Calculated properties

monoclinic KSn(C2O4)F (space group P21/c, No. 14) by r2SCAN+rVV10 -> number of 2p electrons per carbon atom in filled states 1.9, mean energy of the filled carbon 2p states measured from the valence band edge -7.13 eV, number of 2p electrons per oxygen atom in filled states 4.7, mean energy of the filled oxygen 2p states measured from the valence band edge -4.10 eV, number of 2p electrons per fluorine atom in filled states 5.7, mean energy of the filled fluorine 2p states measured from the valence band edge -3.74 eV
trigonal Zr6O (space group P-31c, No. 163) by r²SCAN -> heat of formation -0.88 eV/atom
orthorhombic IOF3 (iodosyl trifluoride) (space group P212121, No. 19) by r2SCAN+rVV10 -> heat of formation -1.33 eV/atom
orthorhombic Cs2CuVSe4 (space group Fddd, No. 70) by r2SCAN + spin-orbit coupling -> valence-band spin splitting 0.00 meV, valence-band spin-splitting constant 0.00 eV Å, magnitude of the conduction-band spin splitting 0.00 meV, linear spin-splitting coefficient of the conduction band 0.00 eV Å
tetragonal SrRhGa6 (space group P4/mmm, No. 123) by r²SCAN -> real part ε_1 of the complex permittivity for 633 nm light -9.2, absorptive part ε_2 of the complex permittivity for 633 nm light 20
monoclinic Rb3PbCr2Cl9 (space group C2, No. 5) by r2SCAN+U+rVV10 -> heat of formation -1.72 eV/atom
trigonal Ac3Cu2AlO9 (space group P-3m1, No. 164) by r²SCAN -> net magnetization 0.00 μB/atom
tetragonal Ni6AsTe2 (space group I4mm, No. 107) by r²SCAN -> average atomic basin volume of nickel from Bader analysis 11.2 Å³, average atomic basin volume of arsenic from Bader analysis 14.4 Å³, average atomic basin volume of tellurium from Bader analysis 24.6 Å³
orthorhombic MgRh2Bi2 (space group Pmmn, No. 59) by r²SCAN -> Mg-site V_zz 1.01 ×10²¹ V/m², η of the EFG at Mg 0.69, unsigned quadrupole coupling constant (QCC) of Mg 4.88 MHz, highest zero-field quadrupole resonance frequency of the Mg nuclei 1.36 MHz
ZnIrAsO6 (space group P-31c) by r²SCAN -> density of states at the Fermi energy 0.091 per eV per atom
monoclinic Y6GeP2Se3 (space group C2/m, No. 12) by r²SCAN -> C44 80.0 GPa, C55 47.7 GPa, C66 43.6 GPa, C15 18.2 GPa, C25 -8.6 GPa, C35 -5.7 GPa
monoclinic Cs2ZrBr4F2 (space group C2/m, No. 12) by r2SCAN+rVV10 shifted to the HSE06 gap -> refractive index at 51° from [001] at a wavelength of 589 nm 1.71, n (λ = 589 nm, E at 38° to a) 1.88, RI at 589 nm (along b) 1.88
C4H16N2O10 (space group P-1) by r2SCAN+rVV10 -> cell volume per atom 7.8 Å^3/atom [observed: volume 8.25 Å³/atom (150 K, diffraction)]
monoclinic Sr4GeBr4 (space group C2/m, No. 12) by r2SCAN+rVV10 -> effective mass of electrons along the crystallographic b axis 0.28 m_0, m_e* at 18° from a 0.50 m_0, effective electron mass at 18° to the ab-plane normal 1.4 m_0
orthorhombic Sr2GaSbTe5 (space group Cmc21, No. 36) by r2SCAN+rVV10 -> m_h* along a 0.27 m_0, m*_h,∥c 0.32 m_0, effective mass of holes in the b direction 1.6 m_0
monoclinic Cs3La2NpSe6 (space group C2/m, No. 12) by r2SCAN+rVV10 shifted to the HSE06 gap -> zero-frequency electronic refractive index 2.23, optical permittivity ε_opt 4.97, refractive index at a wavelength of 589 nm 2.42, zero-frequency electronic birefringence Δn(0) 0.136, birefringence at 589 nm 0.293, direct absorption edge (α = 1 μm⁻¹) 2.23 eV
triclinic KP15 (potassium pentadecaphosphide) (space group P-1, No. 2) by r2SCAN+rVV10 -> heat of formation -0.13 eV/atom
La3NiFeS7 (space group P63) by r²SCAN -> B/G 2.22, longitudinal wave velocity 4.35 km/s, transverse sound velocity 2.31 km/s, average acoustic velocity 2.58 km/s, θ_D 272 K, theoretical minimum κ_L 0.63 W/(m K)
orthorhombic NbIBrCl2 (space group Immm, No. 71) by r2SCAN+rVV10 -> minimum niobium–chlorine bond distance d_min 2.32 angstrom, minimum niobium–bromine bond distance d_min 2.57 angstrom, minimum niobium–iodine bond distance d_min 2.90 angstrom
monoclinic Na2BaRuF8 (space group P2/m, No. 10) by HSE06 -> computed smallest valence-to-conduction band separation at the same k-point 2.72 eV
tetragonal Rh2PdGe2 (space group P4/mbm, No. 127) by r²SCAN -> minimum rhodium–germanium bond distance d_min 2.49 angstrom, minimum palladium–germanium bond distance d_min 2.69 angstrom
tetragonal Fe3Rh12Zn (space group P4/mmm, No. 123) by r²SCAN -> average Fe Bader charge 0.79 e, average Rh Bader charge -0.24 e, average Zn Bader charge 0.53 e
monoclinic Y6GeSe2S3 (space group C2/m, No. 12) by r²SCAN -> 450 nm reflectance 24 %, 550 nm reflectance 23 %, 633 nm reflectance 18 %, 650 nm reflectance 19 %
monoclinic ordered NaW0.5Mo0.5O3 (space group P21/c, No. 14) by r2SCAN+U shifted to the HSE06 gap -> computed optical absorption onset relative to E_g 0.82 eV, direct absorption edge (α = 10 μm⁻¹) 1.22 eV, α_dir(589 nm) 20 per μm, ideal solar conversion efficiency of a 0.5 micron thick PV cell without phonon-assisted absorption 2.0 %
tetragonal Cu7Ag (space group I4/mmm, No. 139) by r²SCAN -> shortest Cu–Cu bond length 2.52 angstrom, minimum copper–silver bond distance d_min 2.59 angstrom
monoclinic RbK2NpF6 (space group P21/c, No. 14) by r²SCAN -> site-resolved magnetic moment (Np) 3.42 μB
orthorhombic PrFeSb3 (space group Pbcm, No. 57) by r²SCAN -> cell volume per atom 25.2 Å^3/atom [observed: volume 23.92 Å³/atom (298 K, diffraction)]
monoclinic La3Pt2Au4 (space group C2/m, No. 12) by r²SCAN -> Im ε_inter at ħω = 0.5 eV 64, Im ε_inter at ħω = 0.75 eV 39, Im ε_inter at ħω = 1 eV 27, Im ε_inter at ħω = 1.25 eV 19, Im ε_inter at ħω = 1.5 eV 16, Im ε_inter at ħω = 2 eV 9.8
RbKHgO2 (space group I4mm) by r²SCAN -> minimum mercury–oxygen bond distance d_min 1.97 angstrom, minimum potassium–oxygen bond distance d_min 2.70 angstrom, minimum rubidium–oxygen bond distance d_min 2.72 angstrom
monoclinic CoNi6Rh2 (space group C2/m, No. 12) by r²SCAN -> (ρλ)_max (worst transport axis) 11.1 ×10⁻¹⁶ Ω m², spin polarization P of the electric current 25 %
monoclinic C11H17NO2 (space group P21, No. 4) by r2SCAN+rVV10 -> cell volume per atom 8.1 Å^3/atom
orthorhombic CaLaRhAu (space group Amm2, No. 38) by r²SCAN -> C11 104 GPa, C12 59.6 GPa, C13 55.9 GPa, C22 99.0 GPa, C23 39.0 GPa, C33 99.1 GPa